{"compound": "triclinic MgIn₁₄TcO₂₄", "space_group": "#2", "method": "r²SCAN", "volume per atom [Å3/atom]": 12.9}
{"compound": "monoclinic vanadium monoxide (VO)", "space_group": "#12", "experimental value": "VO (Fm-3m): volume = 8.57 Å³/atom (diffraction)", "method": "r²SCAN", "volume per atom [Å3/atom]": 10.3}
{"compound": "orthorhombic caesium telluride (Cs₂Te)", "space_group": "#62", "method": "HSEsol", "volume per atom [Å3/atom]": 50.6}
{"compound": "orthorhombic Cs₃TlNi₂Te₄", "space_group": "#63", "method": "r²SCAN", "volume per atom [Å3/atom]": 35.4}